Calculated properties

At the optPBE-vdW level, Pt₃CoFe₂ [P2/m, No. 10] shows a volume of 14.0 Å³/atom.
At the GGA-PBEsol level, K5HBr4 [R-3m] shows a volume of 32.8 Å³/atom.
According to GGA-PBEsol, CoC6N6H3 [P-31m] has a volume of 12.5 Å³/atom.
At the HSE level, chalcopyrite cadmium tin diphosphide (biaxial ε∥ = -3%, (001) plane) shows a volume of 24.8 Å³/atom.
At the GGA-PBEsol level, Ni2CuIn2 [P-3m1] shows a volume of 15.5 Å³/atom.
According to HSE, Ba2MgAgAl4 [C2/m] has a volume of 28.6 Å³/atom.
When As (R-3m) is measured, the volume is 21.53 Å³/atom (diffraction). At the PET-OMat-S+D3(BJ) (machine-learned potential) level, gray As [R-3m] shows a volume of 21.1 Å³/atom.
At the HSE level, Pd₂Pt₅In [I4/mmm, No. 139] shows a volume of 15.5 Å³/atom.
At the HSE level, CdInCsCl₆ [P312, No. 149] shows a volume of 34.4 Å³/atom.
At the HISS+SOC level, CsRbPdC2 [P3m1] shows a volume of 28.0 Å³/atom.
At the GGA-PBEsol level, SrPb2SnTe3S [Pm] (+1% uniaxial strain along [100]) shows a volume of 32.2 Å³/atom.
At the HSE level, Mg3NbAu4 [P4/mmm] shows a volume of 17.5 Å³/atom.
According to HISS, AlNi₂V [P4/mmm, No. 123] (biaxial ε∥ = -2%, (001) plane) has a volume of 11.4 Å³/atom.
At the SOGGA level, W₅NbTa₂ [Amm2, No. 38] shows a volume of 16.2 Å³/atom.
When LaAlGe (I41md) is measured, the volume is 23.23 Å³/atom (diffraction). According to PET-OMAD-S (machine-learned potential), LaAlGe (lanthanum aluminum germanide) [P6̄m2, No. 187] has a volume of 22.9 Å³/atom.
According to MACE-MPA-0+D3(BJ) (machine-learned potential), CH₄N₂Te [P2₁2₁2, No. 18] (at 0.5 GPa) (remark: doubtful: it relaxed to a cell whose proportions differ from the given one's by over 8%) has a volume of 12.1 Å³/atom.